Compound, Space group, Case, Theory, Result, observed
orthorhombic Ta3N5, -, -, "r2SCAN, harmonic", "lowest zone-centre optical mode frequency calculated with r2SCAN (negative if imaginary) 87 cm-1; r2SCAN maximum zone-center phonon frequency without the nonanalytic correction 898 cm-1; ω_min at cell-doubling q-points (r2SCAN, negative if imaginary) 54 cm-1; phonon ω_min (r2SCAN, negative if imaginary, else 0) 0 cm-1; highest phonon frequency calculated with r2SCAN 954 cm-1; ⟨ωph⟩ (r2SCAN) 401 cm-1", "Ta3N5 (orthorhombic Ta3N5, Cmcm): highest zone-centre phonon 910 cm⁻¹ (film, 300 K, Raman spectroscopy)"
MnP-type PdGe, Pnma, element: Pd, "r2SCAN, harmonic", "lowest zone-centre optical mode frequency calculated with r2SCAN (negative if imaginary) 85 cm-1; r2SCAN maximum zone-center phonon frequency without the nonanalytic correction 236 cm-1; ω_min at cell-doubling q-points (r2SCAN, negative if imaginary) 57 cm-1; phonon ω_min (r2SCAN, negative if imaginary, else 0) 0 cm-1; highest phonon frequency calculated with r2SCAN 236 cm-1; ⟨ωph⟩ (r2SCAN) 146 cm-1", -
LaYPd4, Cmcm, -, "r2SCAN, harmonic", "lowest zone-centre optical mode frequency calculated with r2SCAN (negative if imaginary) 59 cm-1; r2SCAN maximum zone-center phonon frequency without the nonanalytic correction 182 cm-1; ω_min at cell-doubling q-points (r2SCAN, negative if imaginary) 25 cm-1; phonon ω_min (r2SCAN, negative if imaginary, else 0) 0 cm-1; highest phonon frequency calculated with r2SCAN 182 cm-1; ⟨ωph⟩ (r2SCAN) 116 cm-1", -
cristobalite-type BPO4, I-4, element: B, "r2SCAN, harmonic", "lowest zone-centre optical mode frequency calculated with r2SCAN (negative if imaginary) 239 cm-1; r2SCAN maximum zone-center phonon frequency without the nonanalytic correction 1128 cm-1; ω_min at cell-doubling q-points (r2SCAN, negative if imaginary) 99 cm-1; phonon ω_min (r2SCAN, negative if imaginary, else 0) 0 cm-1; highest phonon frequency calculated with r2SCAN 1273 cm-1; ⟨ωph⟩ (r2SCAN) 650 cm-1", -
trigonal Mg7Ag2, "P-3m1, no. 164", -, "r2SCAN, harmonic", "lowest zone-centre optical mode frequency calculated with r2SCAN (negative if imaginary) 47 cm-1; r2SCAN maximum zone-center phonon frequency without the nonanalytic correction 285 cm-1; ω_min at cell-doubling q-points (r2SCAN, negative if imaginary) 21 cm-1; phonon ω_min (r2SCAN, negative if imaginary, else 0) 0 cm-1; highest phonon frequency calculated with r2SCAN 303 cm-1; ⟨ωph⟩ (r2SCAN) 168 cm-1", -
BaAg2O2, I41/amd, -, "r2SCAN, harmonic", "lowest zone-centre optical mode frequency calculated with r2SCAN (negative if imaginary) 34 cm-1; r2SCAN maximum zone-center phonon frequency without the nonanalytic correction 518 cm-1; ω_min at cell-doubling q-points (r2SCAN, negative if imaginary) 30 cm-1; phonon ω_min (r2SCAN, negative if imaginary, else 0) 0 cm-1; highest phonon frequency calculated with r2SCAN 570 cm-1; ⟨ωph⟩ (r2SCAN) 194 cm-1", -
rhombohedral ScInSe2, "R-3m, no. 166", element: In, "r2SCAN, harmonic", "lowest zone-centre optical mode frequency calculated with r2SCAN (negative if imaginary) 42 cm-1; r2SCAN maximum zone-center phonon frequency without the nonanalytic correction 270 cm-1; ω_min at cell-doubling q-points (r2SCAN, negative if imaginary) -8 cm-1; phonon ω_min (r2SCAN, negative if imaginary, else 0) -15 cm-1; highest phonon frequency calculated with r2SCAN 291 cm-1", -
CaC2-type BaO2, -, -, "r2SCAN, harmonic", "lowest zone-centre optical mode frequency calculated with r2SCAN (negative if imaginary) 169 cm-1; r2SCAN maximum zone-center phonon frequency without the nonanalytic correction 908 cm-1; ω_min at cell-doubling q-points (r2SCAN, negative if imaginary) 64 cm-1; phonon ω_min (r2SCAN, negative if imaginary, else 0) 0 cm-1; highest phonon frequency calculated with r2SCAN 912 cm-1; ⟨ωph⟩ (r2SCAN) 251 cm-1", "highest zone-centre phonon 843 cm⁻¹ (powder, Raman)"
orthorhombic Cu2Te3, "Pmma, no. 51", element: Cu, "r2SCAN, harmonic", "lowest zone-centre optical mode frequency calculated with r2SCAN (negative if imaginary) 34 cm-1; r2SCAN maximum zone-center phonon frequency without the nonanalytic correction 192 cm-1; ω_min at cell-doubling q-points (r2SCAN, negative if imaginary) 23 cm-1; phonon ω_min (r2SCAN, negative if imaginary, else 0) 0 cm-1; highest phonon frequency calculated with r2SCAN 204 cm-1; ⟨ωph⟩ (r2SCAN) 105 cm-1", -
orthorhombic CaCuGa4, "Cmcm, no. 63", element: Ga, "r2SCAN, harmonic", "lowest zone-centre optical mode frequency calculated with r2SCAN (negative if imaginary) 58 cm-1; r2SCAN maximum zone-center phonon frequency without the nonanalytic correction 241 cm-1; ω_min at cell-doubling q-points (r2SCAN, negative if imaginary) 39 cm-1; phonon ω_min (r2SCAN, negative if imaginary, else 0) 0 cm-1; highest phonon frequency calculated with r2SCAN 249 cm-1; ⟨ωph⟩ (r2SCAN) 138 cm-1", -
orthorhombic Cd4Ge2O7(O3), "Imm2, no. 44", -, "r2SCAN, harmonic", "lowest zone-centre optical mode frequency calculated with r2SCAN (negative if imaginary) 57 cm-1; r2SCAN maximum zone-center phonon frequency without the nonanalytic correction 903 cm-1; ω_min at cell-doubling q-points (r2SCAN, negative if imaginary) 20 cm-1; phonon ω_min (r2SCAN, negative if imaginary, else 0) 0 cm-1; highest phonon frequency calculated with r2SCAN 903 cm-1; ⟨ωph⟩ (r2SCAN) 338 cm-1", -
orthorhombic InGaTe, "Imma, no. 74", -, "r2SCAN, harmonic", "lowest zone-centre optical mode frequency calculated with r2SCAN (negative if imaginary) -6 cm-1; r2SCAN maximum zone-center phonon frequency without the nonanalytic correction 220 cm-1; ω_min at cell-doubling q-points (r2SCAN, negative if imaginary) -6 cm-1; highest phonon frequency calculated with r2SCAN 223 cm-1", -
tetragonal Hf2ZrGeO8, "I-42m, no. 121", -, "r2SCAN, harmonic", "lowest zone-centre optical mode frequency calculated with r2SCAN (negative if imaginary) 88 cm-1; r2SCAN maximum zone-center phonon frequency without the nonanalytic correction 768 cm-1; ω_min at cell-doubling q-points (r2SCAN, negative if imaginary) 21 cm-1; phonon ω_min (r2SCAN, negative if imaginary, else 0) 0 cm-1; highest phonon frequency calculated with r2SCAN 800 cm-1; ⟨ωph⟩ (r2SCAN) 388 cm-1", -
orthorhombic Ti2NiSi2, "Immm, no. 71", -, "r2SCAN, harmonic", "lowest zone-centre optical mode frequency calculated with r2SCAN (negative if imaginary) 155 cm-1; r2SCAN maximum zone-center phonon frequency without the nonanalytic correction 487 cm-1; ω_min at cell-doubling q-points (r2SCAN, negative if imaginary) 109 cm-1; phonon ω_min (r2SCAN, negative if imaginary, else 0) 0 cm-1; highest phonon frequency calculated with r2SCAN 492 cm-1; ⟨ωph⟩ (r2SCAN) 272 cm-1", -
Ni4Zn3Si, P4/mmm, -, "r2SCAN, harmonic", "lowest zone-centre optical mode frequency calculated with r2SCAN (negative if imaginary) 88 cm-1; r2SCAN maximum zone-center phonon frequency without the nonanalytic correction 364 cm-1; ω_min at cell-doubling q-points (r2SCAN, negative if imaginary) 46 cm-1; phonon ω_min (r2SCAN, negative if imaginary, else 0) 0 cm-1; highest phonon frequency calculated with r2SCAN 433 cm-1; ⟨ωph⟩ (r2SCAN) 196 cm-1", -
orthorhombic Sc2TeS2, "Immm, no. 71", -, "r2SCAN, harmonic", "lowest zone-centre optical mode frequency calculated with r2SCAN (negative if imaginary) 55 cm-1; r2SCAN maximum zone-center phonon frequency without the nonanalytic correction 330 cm-1; ω_min at cell-doubling q-points (r2SCAN, negative if imaginary) 25 cm-1; phonon ω_min (r2SCAN, negative if imaginary, else 0) 0 cm-1; highest phonon frequency calculated with r2SCAN 407 cm-1; ⟨ωph⟩ (r2SCAN) 193 cm-1", -
Sc5Hf3N8, R-3m, element: N, "r2SCAN, harmonic", "lowest zone-centre optical mode frequency calculated with r2SCAN (negative if imaginary) 131 cm-1; r2SCAN maximum zone-center phonon frequency without the nonanalytic correction 618 cm-1; ω_min at cell-doubling q-points (r2SCAN, negative if imaginary) 98 cm-1; phonon ω_min (r2SCAN, negative if imaginary, else 0) 0 cm-1; highest phonon frequency calculated with r2SCAN 618 cm-1; ⟨ωph⟩ (r2SCAN) 366 cm-1", -
TlSe-type TlInS2, -, -, "r2SCAN, harmonic", "lowest zone-centre optical mode frequency calculated with r2SCAN (negative if imaginary) -6 cm-1; r2SCAN maximum zone-center phonon frequency without the nonanalytic correction 337 cm-1; ω_min at cell-doubling q-points (r2SCAN, negative if imaginary) -6 cm-1; phonon ω_min (r2SCAN, negative if imaginary, else 0) -6 cm-1; highest phonon frequency calculated with r2SCAN 337 cm-1", -
tetragonal Rb2CdGeTe4, "I-42m, no. 121", -, "r2SCAN, harmonic", "lowest zone-centre optical mode frequency calculated with r2SCAN (negative if imaginary) 40 cm-1; r2SCAN maximum zone-center phonon frequency without the nonanalytic correction 222 cm-1; ω_min at cell-doubling q-points (r2SCAN, negative if imaginary) 24 cm-1; phonon ω_min (r2SCAN, negative if imaginary, else 0) 0 cm-1; highest phonon frequency calculated with r2SCAN 231 cm-1; ⟨ωph⟩ (r2SCAN) 95 cm-1", -
tetragonal ordered InSb0.5As0.5, "I-42d, no. 122", -, "r2SCAN+rVV10, harmonic", "lowest zone-centre optical mode frequency calculated with r2SCAN (negative if imaginary) 44 cm-1; r2SCAN maximum zone-center phonon frequency without the nonanalytic correction 217 cm-1; ω_min at cell-doubling q-points (r2SCAN, negative if imaginary) 36 cm-1; phonon ω_min (r2SCAN, negative if imaginary, else 0) 0 cm-1; highest phonon frequency calculated with r2SCAN 218 cm-1; ⟨ωph⟩ (r2SCAN) 132 cm-1", -
cubic TlMnF3, "Pm-3m, no. 221", element: Tl, "harmonic phonons (r2SCAN, with PBEsol+U's Born charges)", "lowest zone-centre optical mode frequency calculated with r2SCAN (negative if imaginary) 59 cm-1; r2SCAN maximum zone-center phonon frequency without the nonanalytic correction 373 cm-1; ω_min at cell-doubling q-points (r2SCAN, negative if imaginary) 37 cm-1; phonon ω_min (r2SCAN, negative if imaginary, else 0) 0 cm-1; highest phonon frequency calculated with r2SCAN 472 cm-1; ⟨ωph⟩ (r2SCAN) 176 cm-1", -
tetragonal Sn2MoO6, "P42/mnm, no. 136", -, "harmonic phonons (r2SCAN, with PBEsol+U's Born charges)", "lowest zone-centre optical mode frequency calculated with r2SCAN (negative if imaginary) -82 cm-1; r2SCAN maximum zone-center phonon frequency without the nonanalytic correction 744 cm-1; ω_min at cell-doubling q-points (r2SCAN, negative if imaginary) -94 cm-1; phonon ω_min (r2SCAN, negative if imaginary, else 0) -94 cm-1; highest phonon frequency calculated with r2SCAN 748 cm-1", -
Tl3MnO4, P63, element: Tl, "harmonic phonons (r2SCAN+rVV10, with PBEsol+U's Born charges)", "lowest zone-centre optical mode frequency calculated with r2SCAN (negative if imaginary) 37 cm-1; r2SCAN maximum zone-center phonon frequency without the nonanalytic correction 798 cm-1; ω_min at cell-doubling q-points (r2SCAN, negative if imaginary) 17 cm-1; phonon ω_min (r2SCAN, negative if imaginary, else 0) 0 cm-1; highest phonon frequency calculated with r2SCAN 808 cm-1; ⟨ωph⟩ (r2SCAN) 250 cm-1", -
SrGa2As2O7, R32, element: O, "r2SCAN, harmonic", "lowest zone-centre optical mode frequency calculated with r2SCAN (negative if imaginary) 46 cm-1; r2SCAN maximum zone-center phonon frequency without the nonanalytic correction 958 cm-1; ω_min at cell-doubling q-points (r2SCAN, negative if imaginary) 25 cm-1; phonon ω_min (r2SCAN, negative if imaginary, else 0) 0 cm-1; highest phonon frequency calculated with r2SCAN 985 cm-1; ⟨ωph⟩ (r2SCAN) 348 cm-1", -